Computed values

NbMo2Co3 (space group P-6m2) by MACE-MPA-0 (machine-learned potential) => E_f 0.2 eV per atom
HfTiRhAu3 (space group P4mm), 2 + 2 superlattice by PBEsol => E_f -0.6 eV per atom
cubic perovskite BaNbO3 (space group Pm-3m) by HSE06 (remark: doubtful: it includes the strain energy of another functional's geometry) => E_f -3.0 eV per atom
Ti2AgAu (space group Pmm2), superlattice, 3/3 stacking by HISS => DOS near EF (about ±0.4 eV) 0.423 states/eV per atom, spin polarization ratio near the Fermi energy -8.45 %, highest spin magnetic moment among all atomic sites 1.530 μ_B
ZrTiTaVN2 (space group Pma2), superlattice, 2/2 stacking by PBEsol => atomic volume 13 A^3/atom
ZrNbC (space group P-3m1), superlattice, 4/4 stacking by PBEsol+SOC => DOS near EF (about ±0.4 eV) 0.754 states/eV per atom
K2BiSbS2Te2 (space group Pm), 1 + 1 superlattice by RS-DDH => calculated bandgap 1.4 eV
LiPdAu (space group Imma), superlattice, 1/1 stacking by HSE06 => calculated bandgap 0.0 eV
TaNbV2Cr2 (space group Imm2), superlattice, 1/1 stacking by WC => DOS near EF (about ±0.4 eV) 0.625 states/eV per atom
RbCuC2 (space group P42/mmc) by PBEsol => effective mass of electrons 0.42 m_0
Fe2CuCo2NiGa2 (space group P-4m2) by rev-vdW-DF2 (remark: doubtful: it includes the strain energy of another functional's geometry) => E_f -0.1 eV per atom
MgZnC (space group F-43m), 1 + 1 superlattice by PBEsol => speed of sound (shear waves, polycrystal) 4.134 km s⁻¹, θD from elastic constants 595.4 K
ZrScCu2Si2 (space group P21/m), 1 + 1 superlattice by vdW-DF-cx => DOS near EF (about ±0.4 eV) 0.468 states/eV per atom
FrCsPtH2 (space group I4mm), 3 + 3 superlattice by r²SCAN => E_f -0.4 eV per atom
TiAl3-type VPd3 by RPA@PBEsol (remark: doubtful: it includes the strain energy of another functional's geometry) => E_f -0.3 eV per atom
Cr4Fe2AlGa (space group Pmmn), superlattice, 2/2 stacking by r²SCAN => DOS near EF (about ±0.4 eV) 0.727 states/eV per atom
Fe2MnPt2Ni (space group P4mm) by PBEsol (remark: not the ground state) => ρ_calc 13.23 g/cm^3, mean nearest-neighbour (NN) spacing 2.571 Å, lattice constant a 2.688 Å, c-axis lattice parameter 10.69 Å, average nearest-neighbor distance around Mn (CN = 12) 2.628 Å
LaPt4 (space group I4/mmm) by HSE03 => atomic volume 19 A^3/atom
BaMg2AuZn (space group I4mm) by SCAN => DOS near EF (about ±0.4 eV) 0.620 states/eV per atom
CaHfSb2 (space group R-3m) by PBEsol => DOS near EF (about ±0.4 eV) 0.261 states/eV per atom
Mn2Fe4SnSi (space group P4/mmm), superlattice, 1/1 stacking by r²SCAN => net magnetic moment μ 1.5 Bohr magnetons per atom
MgCoPtIn (space group P4/mmm), 2 + 2 superlattice by r²SCAN => ρ_calc 10.70 g/cm^3, mean nearest-neighbour (NN) spacing 2.691 Å, lattice constant a 4.226 Å, c-axis lattice parameter 13.67 Å, average nearest-neighbor distance around Co (CN = 8) 2.632 Å, average nearest-neighbor distance around Pt (CN = 8) 2.807 Å
PdAu2Se (space group Cmcm) by WC => calculated bandgap 0.0 eV
wolframite-type MgWO4 (space group P2/c) by PBEsol => atomic volume 11 A^3/atom [measured: volume 11.00 Å³/atom (diffraction)]